Simulation summary

In the lab, Co2FeSn (Fm-3m) shows a saturation moment per atom of 1.295 μB (film, 5 K, magnetometry). r2SCAN gives Co2FeSn (Pmn21) a largest atomic moment of 2.97 μB, a magnetisation of 0.00 T, a size of the spin polarisation at Fermi level of 0.00 % and a lead of parallel spins over the best other order of -7 meV per magnetic atom.
r2SCAN predicts that Fe7Al3 (No. 12) has a largest atomic moment of 2.69 μB, a magnetisation of 1.62 T, a size of the spin polarisation at Fermi level of 11 % and a lead of parallel spins over the best other order of 55 meV per magnetic atom.
r2SCAN predicts that Ni4Ir (No. 87) has a largest atomic moment of 0.82 μB, a magnetisation of 0.78 T, a size of the spin polarisation at Fermi level of 70 % and a lead of parallel spins over the best other order of 44 meV per magnetic atom.
r²SCAN+U gives Cu5FeO8 (No. 216) a largest atomic moment of 3.72 μB, a magnetisation of 0.25 T and a lead of parallel spins over the best other order of -86 meV per magnetic atom.
Experimentally, Fe3Si (Fm-3m) has an ordered moment of 2.4 μB (for Fe) and a saturation magnetisation of 1.24 T. r2SCAN gives triiron silicide (No. 221) a largest atomic moment of 2.65 μB, a magnetisation of 1.90 T, a size of the spin polarisation at Fermi level of 5 % and a lead of parallel spins over the best other order of 131 meV per magnetic atom.
Experiment gives MnSeO3 (Pnma) an ordered moment of 4.64 μB (for Mn, 2.6 K, neutron powder diffraction). r²SCAN+U gives manganese selenite (No. 62) a largest atomic moment of 4.27 μB, a magnetisation of 0.00 T and a lead of parallel spins over the best other order of -14 meV per magnetic atom.
r2SCAN predicts that Sc5ZrCo4 (P4/mmm) has a largest atomic moment of 1.42 μB, a magnetisation of 0.20 T, a size of the spin polarisation at Fermi level of 63 % and a lead of parallel spins over the best other order of 34 meV per magnetic atom.
r2SCAN predicts that Y12Ni6In (No. 204) (remark: the magnetic order is undecided) has a largest atomic moment of 0.09 μB, a magnetisation of 0.05 T and a size of the spin polarisation at Fermi level of 6 %.
r²SCAN+U gives AlVO3 (No. 148) (remark: the magnetic order is undecided) a largest atomic moment of 1.49 μB and a magnetisation of 0.00 T.
r2SCAN predicts that CaCrTeO6 (No. 163) has a largest atomic moment of 1.64 μB, a magnetisation of 0.00 T and a lead of parallel spins over the best other order of -1 meV per magnetic atom.
r2SCAN predicts that TmSc2Bi (No. 63) (remark: 4f moments left out; the magnetic order is undecided) has a largest atomic moment of 0.44 μB, a magnetisation of 0.17 T, a size of the spin polarisation at Fermi level of 22 % and a lead of parallel spins over the best other order of 0.0 meV per magnetic atom.
r2SCAN predicts that Y3U2O10 (No. 12) (remark: the magnetic order is undecided) has a largest atomic moment of 0.49 μB, a magnetisation of 0.06 T and a lead of parallel spins over the best other order of 0.0 meV per magnetic atom.
r2SCAN predicts that NiAlO3 (No. 2) has a largest atomic moment of 0.87 μB, a magnetisation of 0.00 T and a lead of parallel spins over the best other order of -2 meV per magnetic atom.
r2SCAN gives Sc2FeSi2 (No. 12) a largest atomic moment of 1.90 μB, a magnetisation of 0.00 T, a size of the spin polarisation at Fermi level of 0.00 % and a lead of parallel spins over the best other order of -69 meV per magnetic atom.
r2SCAN predicts that VAl (Cmmm) has a largest atomic moment of 1.55 μB, a magnetisation of 0.00 T, a size of the spin polarisation at Fermi level of 0.00 % and a lead of parallel spins over the best other order of -58 meV per magnetic atom.
r²SCAN+U gives BaSrNiWO6 (No. 216) a largest atomic moment of 1.72 μB, a magnetisation of 0.00 T and a lead of parallel spins over the best other order of -13 meV per magnetic atom.